First-principles data

| Formula | Space group | Case | expt. | Method | Remark | Result |
|---|---|---|---|---|---|---|
| orthorhombic NbWO₄ | #65 | +0.75% uniaxial strain along [100] | - | PBE | - | density of electronic states g(E) within roughly 0.2 eV on either side of the Fermi level 0.475 states/eV per atom |
| TiCoCu2Al2 | Amm2 | - | - | r²SCAN | doubtful: it includes the strain energy of another functional's geometry | E_form -0.24 eV per atom |
| trigonal AgCu₂Au | #156 | -2.4% biaxial strain in the (10-10) plane | - | EAM (force field) | - | ΔE vs. the undeformed cell 8.135 meV/atom; mean in-plane stress σ_∥ (positive = tensile) -3.753 GPa |
| MnCoPtNi | Pmm2 | - | - | PBEsol | - | average volume per atom 12.1 Å³/atom |
| RbYCuN2 | P-4m2 | - | - | SevenNet-0 (machine-learned potential) | - | E_form -0.26 eV per atom |
| trigonal CdHgSeTe | #156 | - | - | PET-OMat-S (machine-learned potential) | - | stiffness matrix element C44 11.43 GPa; ν_VRH 0.344; longitudinal wave velocity of the polycrystalline aggregate 2.915 km/s; polycrystalline transverse sound velocity 1.421 km/s; Θ_D (elastic) 147.4 K |
| SrFeCO2 | P4/mmm | -4.5% uniaxial strain along [001] | - | PBEsol | - | density of electronic states g(E) within roughly 0.2 eV on either side of the Fermi level 0.341 states/eV per atom; spin polarisation near the Fermi level -8.84 %; maximum atom-resolved spin moment 1.752 μ_B; σ (uniaxial, tension positive) -21.66 GPa |
| hexagonal Co₂RhNiP₂ | #189 | -1% uniaxial strain along [0001] | - | PBE | - | maximum atom-resolved spin moment 0.392 μ_B; ΔE vs. the undeformed cell 0.179 meV/atom; σ (uniaxial, tension positive) -0.675 GPa |
| rutile HfO₂ | - | - | - | PBE | - | stiffness matrix element C33 466.5 GPa; stiffness matrix element C44 104.2 GPa |
| tetragonal SrSnHf₂O₆ | #123 | - | - | PBEsol | doubtful | direction-averaged hole mass m_h (harmonic mean) 1.465 m₀ |
| Hf2ZrGeSi2N8 | C2 | +2% uniaxial strain along [010] | - | PBEsol | - | average volume per atom 12.0 Å³/atom |
| hexagonal MnBi | #194 | at 4.5 GPa | - | PBEsol | - | volume change -5.878 % |
| rhombohedral TaNbW₅Mo | #160 | - | - | r²SCAN | - | calculated band gap E_g 0.00 eV |
| rhombohedral WSSe | #160 | at 3 GPa | WSSe (R3m): optical gap = 1.84 eV (film, 1 layer, photoluminescence band centre) | HSE06@PBE | - | calculated band gap E_g 1.06 eV |
| RuCo2Ni | P4/mmm | - | - | LAK | - | density of electronic states g(E) within roughly 0.2 eV on either side of the Fermi level 0.765 states/eV per atom; Fermi velocity averaged over the Fermi surface 3.879 10⁵ m/s; spin polarisation near the Fermi level -45.93 %; maximum atom-resolved spin moment 2.026 μ_B |
| monoclinic Ti₃N₂O₃ | #8 | +1% biaxial strain in the (010) plane | - | PET-OMAD-S (machine-learned potential) | - | ΔE vs. the undeformed cell 1.968 meV/atom; mean in-plane stress σ_∥ (positive = tensile) 2.829 GPa |
| rutile TiO2 | P42/mnm | +2.4% biaxial strain in the (001) plane | unstrained TiO2 (P42/mnm): volume = 10.41 Å³/atom (diffraction) | Buckingham (force field) | - | average volume per atom 10.5 Å³/atom |
| cubic Rb₂ScAgBr₆ | #225 | - | - | optB88-vdW | - | direction-averaged hole mass m_h (harmonic mean) 0.682 m₀ |
| ordered GaSe₀.₅S₀.₅ | - | sheet | - | HSE06 | - | calculated band gap E_g 3.20 eV |
| orthorhombic CoAgGe₂ | #31 | - | - | PBE | - | density of electronic states g(E) within roughly 0.2 eV on either side of the Fermi level 0.534 states/eV per atom |
| cubic YPb₃ | #221 | at 10 GPa | - | PBEsol | without LO-TO splitting | highest Γ-point phonon frequency 159 1/cm |
| LaLuO3 | P-3m1 | - | - | MACE-MPA-0+D3(BJ) (machine-learned potential) | - | stiffness matrix element C11 181.2 GPa; stiffness matrix element C12 147.3 GPa; stiffness matrix element C13 98.05 GPa; stiffness matrix element C33 151.1 GPa; stiffness matrix element C44 75.68 GPa |
| orthorhombic Ba₂SrTi₃O₉ | #38 | +1.6% biaxial strain in the (001) plane | - | rigid-ion Morse (force field) | doubtful | average volume per atom 12.9 Å³/atom |
| tetragonal MgVPCl | #123 | - | - | PBEsol | - | magnetic moment 0.00 μB per atom |